Computed values

| Formula | Symmetry | System | Functional | Remark | Result | lab value |
|---|---|---|---|---|---|---|
| MnTiVS4 | #8 | - | PET-OMat-S (machine-learned potential) | - | ΔHf -1.02 eV atom⁻¹ | - |
| MgYPd2 | #123 | neutral Mg vacancy, 32-atom supercell, referenced to the pure elements | PBEsol | - | E_form 2.11 eV | - |
| SrPbHf2O6 | Amm2 | N substituting for O (site 4 of 4), 1 in 18 | r2SCAN0 | - | calculated HOMO-LUMO gap 3.413 eV; net magnetic moment of the simulation cell (spin only) 1 Bohr magnetons; highest spin moment of any atom 0.564 Bohr magnetons | - |
| HfGe2BiO8 | #119 | - | SevenNet-0 (machine-learned potential) | - | G_Hill 59.24 GPa; E_Hill 157.4 GPa; elastic stiffness c11 251.1 GPa; elastic stiffness c12 60.45 GPa; elastic stiffness c13 113.3 GPa; elastic stiffness c33 333.9 GPa | - |
| Sc2HfTaC4 | #10 | neutral Sc vacancy (site 1 of 2), supercell of 32 atoms | OFR2 | - | density of states within about 0.4 eV of the Fermi energy 0.402 states/eV per atom | - |
| ZnCd3Hg2O6 | #8 | - | MACE-MPA-0 (machine-learned potential) | - | ΔHf -0.95 eV atom⁻¹ | - |
| ordered Mg0.2Cd0.8Se0.4Te0.6 | #160 | (11-20) face, 6.7-Å-thick slab | r2SCAN | - | EA 3.73 eV | - |
| Ti6C2N | #136 | (100) face, 9.9-Å-thick slab | r2SCAN | - | average nearest-neighbor distance ⟨dNN⟩ 2.065 Å; slab thickness between the outermost nuclei 8.984 Å; minimum interatomic distance 1.973 Å | - |
| Fe2Ni3 | #12 | - | PBEsol+DMFT | - | largest screened d-shell local moment in the paramagnetic phase 2.247 Bohr magnetons; largest instantaneous d-electron local moment 2.591 Bohr magnetons | - |
| BaAg2Ge2 | Fmmm | - | HSE06 | - | V/N 23.2 Å³ per atom | BaAg2Ge2 (I4/mmm): volume = 22.42 Å³/atom (diffraction) |
| Ca2Cu4GaSi3 | #115 | neutral Si vacancy (4-fold site), 30-atom supercell, referenced to the pure elements | vdW-DF-cx | doubtful: it includes the strain energy of another functional's geometry | E_form 1.73 eV | - |
| Ga3Al2N2Sb2P | Cm | - | HSE06 | doubtful: it includes the strain energy of another functional's geometry | ΔHf -0.24 eV atom⁻¹ | - |
| YScCu2O4 | #164 | - | r2SCAN+rVV10 | - | electron effective mass m* 0.90 m0 | - |
| CeNiZn | #189 | (10-10) face, 17.8-Å-thick slab | PBEsol | - | density of states within about 0.2 eV of the Fermi energy 1.837 states/eV per atom; spin polarisation near the Fermi level 27.64 %; highest spin moment of any atom 0.745 Bohr magnetons | - |
| TeS | #19 | - | MN12-SX | - | calculated maximum bandgap in the neighbourhood of the Fermi energy 1.636 eV; calculated HOMO-LUMO gap 1.636 eV | - |
| BaAu2 | I41/amd | - | EV93 | - | density of states within about 0.2 eV of the Fermi energy 0.394 states/eV per atom | - |
| Ni7Ge4 | #187 | neutral Ni antisite on the Ge site (10-fold site), supercell of 33 atoms | HSE06 | - | density of states within about 0.4 eV of the Fermi energy 0.376 states/eV per atom | - |
| MnCo | Pmma | (100) surface, 9.7 Å film | r2SCAN | - | density of states within about 0.2 eV of the Fermi energy 1.203 states/eV per atom | - |
| RuI3 | #148 | - | r2SCAN+rVV10 | - | ΔHf -0.44 eV atom⁻¹ | RuI3 (phase not stated): formation enthalpy = -0.17 eV/atom (298 K) |
| Hf3RhS6 | #148 | (11-20) face, 12.1-Å-thick slab | HSE03 | - | work function 4.97 eV | - |
| InSn2Te4 | #122 | (110) face, 7.4-Å-thick slab | r2SCAN | - | surface energy σ 0.28 J m-2 | - |
| Al2O3 | Pbcn | Er substituting for Al, 1 in 16 | optB88-vdW+U+SOC | - | calculated HOMO-LUMO gap 4.538 eV | - |
| SrLaCuSe3 | #2 | neutral Cu antisite on the Se site (3-fold site), supercell of 36 atoms | HSE06 | - | calculated maximum bandgap in the neighbourhood of the Fermi energy 1.633 eV; calculated HOMO-LUMO gap 0.000 eV | - |
| Ti6CuGa2 | #189 | neutral Ti vacancy (13-fold site), 27-atom supercell, referenced to the pure elements | PBEsol | - | E_form 2.84 eV | - |